Computed values

With PBEsol, we obtain for FeRuIr4 in P2/m, No. 10 a total magnetic moment per atom of 0.32 μB/atom.
Calculations on Fe4IrCoGe2 in P-4m2, No. 115 with OFR2 yield a total magnetic moment per atom of 1.28 μB/atom.
Calculations on MoPO5 in C2/c (at 2 GPa) with HSE06 yield a total magnetic moment per atom of 0.14 μB/atom.
Calculations on LiFeI4 in P2/m, No. 10 (AFM stacking of FM (010) layers) with rev-vdW-DF2 yield a total magnetic moment per atom of 0.00 μB/atom.
Calculations on CoB2PbO6 in R-3, No. 148 with r2SCAN yield a total magnetic moment per atom of 0.30 μB/atom.
Calculations on FeCoPt2 in P4/mmm with v2-sregTM yield a total magnetic moment per atom of 1.42 μB/atom.
With HSE06, we obtain for K4NiO4 in C2/m (spins alternating (010) planes) a total magnetic moment per atom of 0.00 μB/atom.
With LDA, we obtain for NiC2N2SeS in Cm, No. 8 (up-up-down magnetic order) a total magnetic moment per atom of 0.10 μB/atom.
Calculations on FrCrS2 in R-3m, No. 166 (tetrahedral spin order) with HSE06 yield a total magnetic moment per atom of 0.00 μB/atom.
With LDA, we obtain for CsCuF3 in P4/mbm, No. 127 a total magnetic moment per atom of 0.00 μB/atom.
Calculations on PdCrSe4 in P2/m, No. 10 (AFM stacking of FM (100) layers) with rev-vdW-DF2 yield a total magnetic moment per atom of 0.00 μB/atom.
Calculations on Mn2CoIn in F-43m, No. 216 ((001) plane strained biaxially by +1.2%) with PBEsol (remark: doubtful) yield a total magnetic moment per atom of 0.47 μB/atom. When unstrained Mn2CoIn (F-43m) is measured, the saturation moment per atom is 0.475 μB (polycrystal, 5 K, SQUID).
Calculations on NiCo6Ge in P-6m2, No. 187 with PBEsol yield a total magnetic moment per atom of 1.14 μB/atom.
Calculations on BaFeCoO6 in P312, No. 149 (at p = 1.5 GPa) with PBEsol yield a total magnetic moment per atom of 0.54 μB/atom.
Calculations on MgV2O5 in Cmcm, No. 63 (at p = 12 GPa) with B1WC yield a total magnetic moment per atom of 0.25 μB/atom.
With OFR2, we obtain for SnB2VO6 in R-3, No. 148 (-2.4% [0001] uniaxial strain) a total magnetic moment per atom of 0.10 μB/atom.
With PBEsol, we obtain for Zr3VSb2As2 in P-6m2, No. 187 a total magnetic moment per atom of 0.11 μB/atom.
With PBEsol, we obtain for TaWIr3Co3 in Amm2 a total magnetic moment per atom of 0.05 μB/atom.
Calculations on HfZrIrCo in F-43m, No. 216 with WC (remark: not the ground state) yield a total magnetic moment per atom of 0.31 μB/atom.
Calculations on Co3Fe2RuO8 in Cm, No. 8 with PBE+U yield a total magnetic moment per atom of 0.07 μB/atom.
Calculations on UCoP2 in P4/nmm, No. 129 (+2% [001] uniaxial strain) with LDA+SOC yield a total magnetic moment per atom of 0.27 μB/atom.
Calculations on FePd2Cu in I4/mmm, No. 139 (UUDD spin arrangement) with PBEsol yield a total magnetic moment per atom of 0.00 μB/atom.
With r2SCAN, we obtain for CrPt5 in Cmmm, No. 65 a total magnetic moment per atom of 0.52 μB/atom.
Calculations on HoFe3Cu2 in P6/mmm, No. 191 with MVS yield a total magnetic moment per atom of 1.88 μB/atom.